DFT results

1. Rh5Ru3 (Pmm2, #25): r²SCAN elastic tensor component C44 102 GPa, elastic tensor component C55 146 GPa, elastic tensor component C66 95.8 GPa
2. C8H14F2O5 (P-1, #2): r2SCAN+rVV10 elastic tensor component C45 1.7 GPa, elastic tensor component C46 2.3 GPa, elastic tensor component C56 1.7 GPa
3. Cs2KTlCl4 (P2/m): r2SCAN+rVV10 formation energy relative to the convex hull 39 meV/atom, cohesive energy Ec 3.27 eV atom⁻¹, density 3.76 g cm⁻³, formation enthalpy with spin-orbit coupling -1.985 eV atom⁻¹
4. AsGaSSi (P3m1, #156): r2SCAN+rVV10 m* of holes parallel to the (001) plane 1.9 m₀, hole eff. mass (c direction) 0.17 m₀
5. NiPtSn2Ti2 (Pm, #6): r²SCAN mean Ti Bader volume 11.2 Å³, mean Ni Bader volume 17.6 Å³, mean Pt Bader volume 26.0 Å³, mean Sn Bader volume 22.5 Å³
6. C10H12N2O2 (P-1, #2): r2SCAN+rVV10 hole effective mass at 15° from [1−1−1] 1.5 m₀, hole effective mass at 24° from [110] 10 m₀, hole band mass in a direction inclined at 25° to [100] 18 m₀
7. Cu2Na2O6Te (C2/m, #12): r2SCAN+U T_MFA 59 K, θCW -25 K [experiment: Curie-Weiss temperature = -87 K (fitted between 300 and 600 K, from the magnetic susceptibility)]
8. HfS4Zr (C2/m, #12): r2SCAN + spin-orbit coupling magnitude of the valence-band spin splitting 0.00 meV, linear-in-k valence-band spin-splitting parameter 0.00 eV Å, conduction-band spin splitting 0.00 meV, spin-splitting coefficient αCB 0.00 eV Å
9. C10H10Cl2N2 (C2/c, #15): HSE06 calculated band gap Eg 2.96 eV
10. HfMgSc (P4/nmm, #129): r²SCAN ε2^inter(3 eV) 13, ε2^inter(5 eV) 5.1
11. PtAu2Sn4 (C2/m): r²SCAN mean net atomic charge of Pt from Bader analysis -0.98 e, mean net atomic charge of Au from Bader analysis -0.82 e, mean net atomic charge of Sn from Bader analysis 0.65 e
12. AlPtScZn (F-43m, #216): r²SCAN unscreened free-carrier plasma energy ħω_p 4.30 eV, ħω of the lowest plasmon 14.88 eV, localized surface plasmon resonance quality factor −ε1/ε2 at 633 nm 0.44, solar-weighted absorptance of an optically thick sample 44 %, light transmittance τv of a 10 nm layer 33 %, average imaginary part of the interband relative permittivity (800–2500 nm) 23
13. Ge2RuTb2 (C2/m, #12): r²SCAN Drude plasma frequency 1.98 eV, root mean square (RMS) electron velocity on the Fermi surface 2.35 ×10⁵ m/s, ρλ 32.5 ×10⁻¹⁶ Ω m², ħω_p,min 1.66 eV, ħω_p (max) 2.20 eV, ρλ product along the best axis 25.3 ×10⁻¹⁶ Ω m²
14. Cu8Zr3 (Pnma, #62): r²SCAN Zr 4d PDOS per atom integrated over occupied states 3.3, DOS-weighted average of E − EF over occupied Zr 4d states -2.23 eV, Cu 3d PDOS per atom integrated over occupied states 9.7, DOS-weighted average of E − EF over occupied Cu 3d states -3.37 eV
15. AgCLa4 (C2/c, #15): r²SCAN La 5d PDOS per atom integrated over occupied states 2.2, DOS-weighted average of E − EF over occupied La 5d states -1.34 eV, La 4f PDOS per atom integrated over occupied states 0.1, DOS-weighted average of E − EF over occupied La 4f states -1.35 eV, Ag 4d PDOS per atom integrated over occupied states 9.7, DOS-weighted average of E − EF over occupied Ag 4d states -5.11 eV
16. Ag2AlBaF8 (P-1, #2): r²SCAN silver site moment 0.30 μB
17. C8H14Cl5InN6O3 (P-1): r2SCAN+rVV10 In–O nearest-neighbor distance 2.35 Å
18. Ca2Ge3Pd4 (Cmce, #64): r²SCAN width of the hyperbolic region 0.00 eV, average imaginary part of the interband relative permittivity (800–2500 nm) 40
19. Mg14InSn (P4/mmm): r²SCAN elastic tensor component C11 79.1 GPa, elastic tensor component C12 20.9 GPa, elastic tensor component C13 28.2 GPa, elastic tensor component C33 70.4 GPa, elastic tensor component C44 25.1 GPa, elastic tensor component C66 19.0 GPa
20. Br8InNa2U (P2/m, #10): r2SCAN+U electron effective mass along b 0.48 m₀, me* at 2° from [101] 0.57 m₀, effective mass of electrons in the [10−1] direction 1.6 m₀
21. BaSn2F6 (C2/c), 119Sn Mössbauer spectrum: r²SCAN chemical isomer shift of tin relative to SnO2 or CaSnO3 3.11 mm/s, Sn quadrupole splitting 2.10 mm/s, tin electric field gradient (Vzz) -25.4 ×10²¹ V/m², EFG asymmetry (Sn) 0.08
22. KO12P3Sn2 (R-3c, #167): r²SCAN K 3p PDOS per atom integrated over occupied states 6.0, potassium 3p band centre (filled states only, valence band top at zero) -10.82 eV, Sn 5s PDOS per atom integrated over occupied states 0.6, tin 5s band centre (filled states only, valence band top at zero) -8.55 eV, Sn 5p PDOS per atom integrated over occupied states 0.9, tin 5p band centre (filled states only, valence band top at zero) -5.87 eV
23. Cu3MoTe4 (P-43m): HSE06 max abs(m) in Mo atomic spheres 0.89 μB
24. GeO3Sr (P2_1/c, #14): r²SCAN mean Sr Bader volume 18.5 Å³, mean Ge Bader volume 7.3 Å³, mean O Bader volume 16.8 Å³